DFT results

We ran PBEsol on monoclinic Pb₃SnTi₂O₉ (space group Cm, #8) and found that its CBM effective mass is 1.33 m₀. As measured, ZnTe (F-43m) has a band gap of 2.26 eV (cubic, 300 K). When ZnTe (space group F-43m) is calculated with WC, the calculated Eg is 1.22 eV. We ran AM05 on tetragonal Na₂Si₂O₅ (space group P4/mmm, #123) and found that its CBM effective mass is 0.39 m₀. We ran PBE on TaOTe (space group Pmn21) and found that its near-Fermi-level density of states (DOS, window half-width ≈ 0.2 eV) is 0.636 states/eV per atom. When monoclinic ZnSn₂GeO₄ (space group Cm, #8) (at 2 GPa) is calculated with rev-vdW-DF2, the CBM effective mass is 1.13 m₀. When trigonal Nb₃CS₂ (space group P3̄m1, #164) is calculated with WC, the near-Fermi-level density of states (DOS, window half-width ≈ 0.4 eV) is 0.713 states/eV per atom. Experiment gives unstrained CoFe (phase not stated) a band gap of 0 eV (metallic, no gap). When orthorhombic CoFe (space group Cmmm, #65) (+1% uniaxial strain along [001]) is calculated with SCAN, the calculated Eg is 0.00 eV. When monoclinic Al₂GeSiO₇ (space group Cm, #8) (-2.25% biaxial strain in the (001) plane) is calculated with rigid-ion Morse (force field), the volume per atom is 10.0 A^3/atom. We ran rigid-ion Morse (force field) on trigonal Ba₂SrSn₃O₉ (space group P3̄m1, #164) and found that its lowest optical phonon frequency at Γ (imaginary shown as negative) is 96.36 cm⁻¹. We ran PBE+D3(BJ) on trigonal TiSnS₄ (space group P3m1, #156) and found that its unit-cell parameter a is 3.530 angstrom, its lattice parameter c is 11.48 angstrom, its theoretical density is 3.953 g cm⁻³, its mean nearest-neighbour distance is 2.497 angstrom, its distance from tin to the closest atom in its first coordination shell is 2.544 angstrom and its longest Sn–neighbour distance in the first coordination sphere is 2.547 angstrom. Experiment gives AuCd3 (P63cm) a volume of 20.38 Å³/atom (diffraction). When cubic AuCd₃ (space group Pm3̄m, #221) is calculated with PET-OMat-S (machine-learned potential), the volume per atom is 20.7 A^3/atom. When MoReSe4 (space group P-6m2) is calculated with PBE+D3(BJ), the theoretical density is 8.527 g cm⁻³, the mean nearest-neighbour distance is 2.527 angstrom, the unit-cell parameter a is 3.262 angstrom, the lattice parameter c is 12.64 angstrom and the average distance from the Mo site to its 6 nearest neighbors is 2.527 angstrom. We ran LAK on orthorhombic SnPb₂S₃ (space group Immm, #71) and found that its volume per atom is 27.5 A^3/atom. We ran PET-MAD-S 1.6 (machine-learned potential) on orthorhombic NiGe (+2% biaxial strain in the (001) plane) and found that its elastic strain energy is 6.080 meV/atom and its ⟨σ∥⟩ (tension positive) is 3.414 GPa. We ran r2SCAN on tetragonal Cr₂FeRuN (space group P4/mmm, #123) and found that its volume per atom is 10.6 A^3/atom. In the lab, Nb2O2F3 (C2/c) shows a volume of 12.79 Å³/atom (296 K, diffraction). When monoclinic Nb₂O₂F₃ (space group C2/c, #15) is calculated with PET-MAD-S 1.6 (machine-learned potential), the volume per atom is 12.9 A^3/atom.